TPSS predicts that the (010) surface plane of orthorhombic AlBN2 (space group Pmc2_1, #26) (10.0 Å thick) has an ionization potential of 5.20 eV. DFT-PBE predicts that Ge substituting for Al in α-CaAlF5 (space group C2/c) (1 in 4) has a net spin moment of the cell of 1 μB and a largest spin moment on one atom of 0.218 μB. DFT-PBEsol predicts that Co on the Ag site in tetragonal RbAgO (space group I4/mmm, #139) (1 of 12 replaced) has a substitution energy of -0.02 eV. DFT-PBE predicts that Sb on the Ti site (site 3 of 3) in monoclinic ordered Hf0.25Ti0.75O2 (space group Cm, #8) (x_Sb = 11.1%) has a calculated widest gap near the Fermi level of 2.639 eV and a calculated gap between filled and empty levels of 0.000 eV. DFT-PBE predicts that monoclinic KAg3Se2 (space group C2/m, #12) has a mean distance from Ag to its 9 nearest neighbours of 2.956 Å. r2SCAN+rVV10 gives a neutral Ga-on-In antisite defect (site 3 of 3) in trigonal ordered In0.5Ga0.5N (space group P3m1, #156) (pure-element reservoirs, 36-atom supercell) (remark: doubtful: it includes the strain energy of another functional's geometry) a formation energy of -1.38 eV. DFT-PBEsol predicts that monoclinic Pt3PdGe2Si2 (space group Pm, #6) has a density of states within about 0.4 eV of the Fermi level of 0.266 states/eV per atom. DFT-PBEsol gives rhombohedral ScInAl2O6 (space group R3, #146) a bulk modulus of 186 GPa. DFT (LDA) predicts that a 2D form of 2H-tungsten disulfide (number of layers: 2) has an electron affinity of 4.25 eV. When WS2 (R3m) is measured, the electron affinity is 3.62 eV (film, 1 layer, inverse photoemission with UPS). BLYP+D3(BJ) gives the (11-20) surface plane of rhombohedral BeSnAs2 (space group R3m, #160) (8.0 Å thick) a calculated smallest direct gap of 0.261 eV. DFT-HSE06 predicts that the (010) surface plane of monoclinic NbVO5 (space group Cm, #8) (3.7 Å thick) has an ionization potential of 7.89 eV. DFT-PBE gives diamond cubic Si (space group Fd-3m) a volume of 20.4 Å³ per atom. In the lab, Si (Fd-3m) shows a volume of 20.02 Å³/atom (298 K, diffraction).